Calculated properties

Ti2Ru3IrAl2 intermetallic (space group P4/mmm) / DFT-PBEsol / room-temperature resistivity: 8.0 μΩ-cm
half-Heusler lithium zinc arsenide, at a pressure of 6 GPa / DFT (r2SCAN) / lattice constant a: 5.745 angstrom / theoretical density: 5.159 g/cm^3 / nearest-neighbor distance averaged over all atoms: 2.488 angstrom / smallest first-neighbour distance of lithium: 2.488 angstrom / distance from Li to its farthest first-shell neighbor: 2.488 angstrom / dilatation ΔV/V: -7.961 %; vs measured: LiZnAs (F-43m) at ambient pressure: a = 5.939 Å (powder, X-ray diffraction); LiZnAs (zincblende, F-43m) at ambient pressure: density 4.58 g/cm³
Heusler Co2MnSi, (001) biaxial strain, ε = +0.5% / hybrid DFT (HSE06) / softest optical mode frequency at q = 0 (negative if unstable): 271.8 1/cm
ordered Hf0.75Zr0.25C (space group P-6m2) / PET-MAD-S 1.6 (machine-learned potential) / formation energy: -0.89 eV/atom
Mg4CuZn intermetallic (space group I422) / hybrid DFT (HSE06) / calculated bandgap energy: 0.00 eV
InVO4 (space group Cmcm), +0.8% uniaxial strain along [100] / DD-r2SCANH / calculated minimum direct band gap: 5.855 eV
Ti3HfSi2C6 (space group P3m1), (0001) biaxial strain, ε = -1.5% / hybrid DFT (HSE06) / calculated bandgap energy: 1.21 eV
Ga2PAs (space group P3m1) / vdW-DF2 / volume per atom: 24.5 Å3/atom
Ag2CuC3N3Se2S (space group Cm) / BLYP+U+D3(BJ) / mean high-frequency relative permittivity: 3.875 / orientationally averaged refractive index in the long-wavelength limit: 1.969
SrS (space group R3m) / DFT (LDA) / calculated bandgap energy: 2.39 eV; vs measured: SrS (Fm-3m): band gap 4.1 eV (298 K)
In2Te2BrI (space group Cm) / PBEsol+D3(BJ) (remark: doubtful: it includes the strain energy of another functional's geometry) / formation energy: -0.50 eV/atom
Rb2MgSiS4 (space group I-42m) / DFT (r2SCAN) (remark: without LO-TO splitting) / highest Γ-point phonon frequency: 509 1/cm